Calculated properties

ZrSn3S8 in R-3m, -0.8% uniaxial strain along [0001]
functional: HSE03
calculated band gap: 1.3 eV

monoclinic ordered SnSe0.5Te0.5 in Cm, no. 8, uniaxially strained by +1.5% along [001], zero transverse strain
functional: PBEsol
calculated band gap: 0.0 eV

cubic NiO (nickel monoxide) in Fm-3m, no. 225, +1.5% biaxial (001) strain at constant perpendicular cell length
functional: LDA
remark: not the ground state
calculated band gap: 0.0 eV
experimental value: unstrained NiO (rocksalt (cubic), Fm-3m): band gap 4.3 eV

rhombohedral Sc2O3 (scandium(III) oxide) in R-3c, no. 167, constrained to the Y2O3 lattice
functional: RPBE
calculated band gap: 3.5 eV
experimental value: unstrained Sc2O3 (cubic, Ia-3): band gap 6.0 eV

Rb2GeS3 in C2/m, +4.5% biaxial strain in the (001) plane, other dimensions held
functional: HSE06@PBE
calculated band gap: 3.4 eV

zinc-blende aluminium phosphide
functional: HSE06
calculated band gap: 2.3 eV
experimental value: band gap 2.43 eV (zincblende, 300 K, indirect)

tetragonal ordered Zr0.6Ti0.4O2 in I4/mmm, no. 139, pressurized to 1.5 GPa
functional: PBE
calculated band gap: 1.4 eV

monoclinic ordered Ge0.5Si0.5O2 in P2/c, no. 13, under biaxial strain of +2% in the (001) plane
functional: r²SCAN
calculated band gap: 3.3 eV

monoclinic Ge4SSe2Te in Pm, no. 6
functional: HSE06
calculated band gap: 1.1 eV

tetragonal Au4Mn in I4/m, no. 87
functional: SCAN
calculated band gap: 0.0 eV

NaNbSe2 in P63/mmc, +1.2% biaxial strain in the (0001) plane
functional: GW (G0W0 from PBEsol)
calculated band gap: 0.8 eV

wurtzite LiBr in P63mc, -4.5% uniaxial strain along [1-100]
functional: B3PW91
calculated band gap: 6.6 eV
experimental value: unstrained LiBr (Fm-3m): band gap 7.6 eV

rhombohedral ScLaB2Se6 in R-3, no. 148
functional: r²SCAN
calculated band gap: 1.8 eV

tetragonal TiZrBa2O6 in P4/mmm, no. 123
functional: HSE06
calculated band gap: 3.4 eV
experimental value: TiZrBa2O6 (alloy, Pm-3m): band gap 3.3 eV (diffuse reflectance)

rhombohedral MgHfO3 (magnesium hafnate) in R3m, no. 160, constrained to the MgTiO3 lattice
functional: PBE
calculated band gap: 1.8 eV

orthorhombic Cd2ZnMgO4 in Cmc21, no. 36
functional: revPBE+D3(BJ)
calculated band gap: 0.7 eV

monoclinic GaB2N2As in Cm, no. 8, under biaxial strain of +2.4% in the (001) plane
functional: PBE0@PBE
calculated band gap: 2.3 eV

rhombohedral Co3Ir in R-3m, no. 166
functional: PBEsol
calculated band gap: 0.0 eV

monoclinic ScLa3O6 in Pm, no. 6
functional: vdW-DF
calculated band gap: 3.8 eV

BaMnSb2 in I4/mmm, +1% biaxial strain in the (001) plane
functional: LDA
calculated band gap: 0.0 eV

rock-salt titanium mononitride in Fm-3m, no. 225, under biaxial strain of -1% in the (110) plane
functional: PBEsol
calculated band gap: 0.0 eV
experimental value: unstrained TiN (rock-salt (B1), Fm-3m): band gap 0 eV (a metal, no gap)

Cs2BaPbBr6 in P4/mmm
functional: PBE
calculated band gap: 2.4 eV

cubic GaZn2K in F-43m, no. 216
functional: PBEsol
calculated band gap: 0.0 eV

thortveitite-type zinc pyrovanadate, ε_[100] = -1.2%, uniaxial
functional: GW (G0W0 from PBE)
calculated band gap: 3.6 eV